Calculated properties

WTaNbC3 in P3m1 / DFT-LDA / near-Fermi-level density of states (DOS, window half-width ≈ 0.2 eV): 0.390 states/eV per atom
B20 CoSi in P213, +1% uniaxial strain along [001] / MACE-MPA-0 (machine-learned potential) / min. optical phonon freq. at Γ (imag. as negative): 171.7 cm^-1
double perovskite Ca2TiSiO6 / r2SCAN meta-GGA / V/N: 10.2 Å3/atom; vs measured: volume 10.17 Å³/atom (diffraction)
YSc2N3 in I4/mmm, +0.8% isotropic strain within the (001) plane / rev-vdW-DF2 / theoretical band gap: 0.00 eV
MgZn2O3 in Cm, ε = +2% along [010], all other strain components zero / MACE-MPA-0 (machine-learned potential) / E_strain: 2.835 meV/atom / axial stress under uniaxial loading (tensile positive): 3.605 GPa
PtPd2NiSi2 in P3m1 / r2SCAN meta-GGA / near-Fermi-level density of states (DOS, window half-width ≈ 0.2 eV): 0.334 states/eV per atom
In2AlSb3 in P3m1 / BLYP / V/N: 36.6 Å3/atom
InAlO3 in R3c / r2SCAN meta-GGA (remark: without LO-TO splitting) / highest optical phonon frequency at Γ: 698 cm^-1
SnHgSeTe in Pmm2, +1.5% strain applied along the [010] axis / PET-OMat-S (machine-learned potential) / V/N: 30.4 Å3/atom
Li2CuTeS3I in Cm / WC / direction-averaged hole mass mh (harmonic mean): 0.746 mₑ
Cu2CdO4 in Fd-3m / SevenNet-0 (machine-learned potential) (remark: without LO-TO splitting) / highest optical phonon frequency at Γ: 572 cm^-1
YTaAg3Ga3 in P-4m2, +0.5% biaxial strain in the (110) plane / PET-OMAD-S (machine-learned potential) / E_strain: 0.474 meV/atom / avg. in-plane stress (+ = tension): 0.826 GPa
ordered Sc0.5In0.5N in Pna2_1 / DFT-LDA / theoretical lowest direct band-gap energy E_dir: 2.288 eV
LaCoO3 in R-3c / GGA-PBEsol (remark: doubtful) / near-Fermi-level density of states (DOS, window half-width ≈ 0.2 eV): 0.477 states/eV per atom
Pb2HfSnO6 in I4mm / AM05 / me*: 0.31 mₑ
TiMoRu2 in P4/mmm / GGA-PBEsol / single-crystal elastic constant C13: 211.5 GPa / single-crystal elastic constant C33: 367.5 GPa / single-crystal elastic constant C44: 117.8 GPa